Calculations on Cr7Se9Cl3 (P1) with r²SCAN yield a site magnetic moment (max.) of 3.04 μB, a magnetisation μ_0M of 0.60 T and a ferromagnetic stabilization energy relative to the lowest competing magnetic order of 12.3 meV per magnetic atom. With r2SCAN+U+rVV10, we obtain for Mn2O3 (C2/m) a site magnetic moment (max.) of 3.22 μB, a magnetisation μ_0M of 0.00 T and a ferromagnetic stabilization energy relative to the lowest competing magnetic order of -14 meV per magnetic atom. Measurements on Mn2O3 (Pbca) find an ordered moment of 4.2 μB (for Mn, 2 K, neutron powder diffraction). With r2SCAN+U, we obtain for CaFe3O6 (R3) a site magnetic moment (max.) of 3.95 μB, a magnetisation μ_0M of 0.44 T and a ferromagnetic stabilization energy relative to the lowest competing magnetic order of -131 meV per magnetic atom. With r²SCAN, we obtain for Ce2Pt (Pnma) a site magnetic moment (max.) of 1.04 μB, a magnetisation μ_0M of 0.34 T, an abs((N_↑ − N_↓)/(N_↑ + N_↓)) at E_F of 26 % and a ferromagnetic stabilization energy relative to the lowest competing magnetic order of 2 meV per magnetic atom.